Calculated properties

6H-cesium manganese fluoride; PBE+U; largest local spin magnetic moment μ_spin: 4.670 μ_B; vs expt.: CsMnF3 (Pm-3m): ordered moment = 4.77 μB (for Mn, 10 K, neutron powder diffraction)
NiScSi (No. 62); PBE; largest local spin magnetic moment μ_spin: 0.000 μ_B
CrTlLiF₆ (No. 147); PBE+U; largest local spin magnetic moment μ_spin: 2.880 μ_B
Ni₄Y₂Sr₂O₁₁ (No. 65); PBE+U; largest local spin magnetic moment μ_spin: 1.370 μ_B
perovskite RbMnF3 (Pm-3m); PBE; largest local spin magnetic moment μ_spin: 4.117 μ_B
FeLiS₂ (No. 12); r2SCAN+rVV10; largest local spin magnetic moment μ_spin: 1.181 μ_B
CuNa₂F₄ (No. 14), ε_biax = +0.75% in the (100) plane; PBEsol; largest local spin magnetic moment μ_spin: 0.694 μ_B; E(ε) − E(0): 0.123 meV/atom; avg. in-plane stress (+ = tension): 0.638 GPa
MnMg (Pm-3m); WC (remark: not the ground state); largest local spin magnetic moment μ_spin: 3.237 μ_B
Mn₃BiCu₂O₈ (No. 159); r²SCAN; largest local spin magnetic moment μ_spin: 3.640 μ_B
V2CrMnO6 (P21/m); r²SCAN; largest local spin magnetic moment μ_spin: 4.470 μ_B
NiSr₂Si₂O₇ (No. 113); r²SCAN; largest local spin magnetic moment μ_spin: 1.640 μ_B
Al₆Fe₆Sc (No. 71); PBE; largest local spin magnetic moment μ_spin: 1.820 μ_B
PtFeTa (No. 189); PBE; largest local spin magnetic moment μ_spin: 2.350 μ_B
MnTiO₃ (manganese titanate) (No. 161), P = 8 GPa; r²SCAN; largest local spin magnetic moment μ_spin: 4.399 μ_B; vs expt.: MnTiO3 (R3c) at ambient pressure: ordered moment = 3.9 μB (for Mn, at 2 K, by neutron diffraction)
Na2Mn2Ga2O7 (P-3m1); PBE+U; largest local spin magnetic moment μ_spin: 3.940 μ_B
SnVS₄ (No. 164); PBE+D3(BJ); largest local spin magnetic moment μ_spin: 1.087 μ_B
Sb₂Cr₄O₁₁ (No. 12); PBE+U; largest local spin magnetic moment μ_spin: 2.470 μ_B
rock-salt MnO (Fm-3m); PBE (remark: not the ground state; doubtful); largest local spin magnetic moment μ_spin: 4.061 μ_B; vs expt.: ordered moment = 4.79 μB (for Mn)
Li3V2SbO6 (C2/m); r²SCAN; largest local spin magnetic moment μ_spin: 1.988 μ_B
MoOS (No. 216); PBE; largest local spin magnetic moment μ_spin: 1.767 μ_B
orthorhombic lanthanum chromite, spins antiparallel between neighbouring (110) planes; PBEsol+U; largest local spin magnetic moment μ_spin: 2.933 μ_B; vs expt.: LaCrO3 (Pnma): ordered moment = 2.45 μB (for Cr, 4.2 K)
Al₂Ni₃ (No. 123), ε_biax = +2.25% in the (001) plane; PBEsol (remark: doubtful); largest local spin magnetic moment μ_spin: 0.109 μ_B
MnBr2 (C2/m), at 1.5 GPa; r2SCAN+rVV10; largest local spin magnetic moment μ_spin: 4.481 μ_B; vs expt.: MnBr2 (CdI2 type, P-3m1) at ambient pressure: ordered moment = 5 μB (for Mn)
V₂SrBa₂O₈ (No. 160); PBE+U; largest local spin magnetic moment μ_spin: 0.000 μ_B